We ran DFT-PBEsol on CrTiNbN₃ in P3̄m1 (+1.2% axial strain in the [0001] direction) and found that its DOS within ~0.4 eV of E_F is 0.478 states/eV per atom, its electron spin polarization in an energy window around E_F is 4.98 %, its max. atomic spin moment m_s is 2.173 μ_B and its longitudinal stress in uniaxial tension (+) or compression (−) is 3.204 GPa.
When SrMnBi₂ in I4̄m2 is calculated with B3LYP (remark: doubtful: the step to a band edge, which was taken from another method's bands, may not hold here), the computed E_g is 1.01 eV.
When TiFe3O6 in R3 (+2% biaxial strain in the (0001) plane, other dimensions held) is calculated with DFT (LDA), the magnetic moment per atom is 0.40 Bohr magnetons per atom.
When Sr2SbCl in P3m1 is calculated with PET-OMat-S (machine-learned potential), the average volume per atom is 40.6 Å³/atom.
We ran PBE0@PBE on an atomically thin sheet of WMoTe₄ and found that its VBM depth below vacuum is 5.28 eV.
When tetragonal barium titanium oxide in P4mm (-3% strain along [001], no Poisson relaxation) is calculated with GW (G0W0@LDA), the computed lowest direct bandgap is 3.798 eV. As measured, unstrained BaTiO3 (tetragonal, P4mm) has a smallest direct gap of 3.05 eV (single crystal, 298 K, from k^2 extrapolation, optical absorption edge).
When Fe2Co2Pt in R3m is calculated with MACE-MPA-0 (machine-learned potential), the E_f is 0.06 eV atom⁻¹.
When sylvanite AuAgTe₄ is calculated with PET-MAD-S 1.6 (machine-learned potential), the average volume per atom is 29.3 Å³/atom. As measured, it has a volume of 27.81 Å³/atom (diffraction).
When ZnCo2S4 in Fd-3m (+2.4% biaxial strain in the (110) plane) is calculated with DFT (LDA), the computed lowest direct bandgap is 0.425 eV.
When SnSi₃C₄ in P3m1 is calculated with DFT-PBE, the average volume per atom is 11.9 Å³/atom.
We ran WC on Al₂AsSb in P3m1 and found that its average volume per atom is 25.9 Å³/atom.
When Hf2CGe in Imm2 is calculated with DFT-r2SCAN, the ρ is 12.00 g/cm^3, the nearest-neighbor distance averaged over all atoms is 2.337 angstrom, the length of lattice vector a is 3.182 angstrom, the lattice parameter b is 7.596 angstrom and the c-axis lattice parameter is 5.057 angstrom.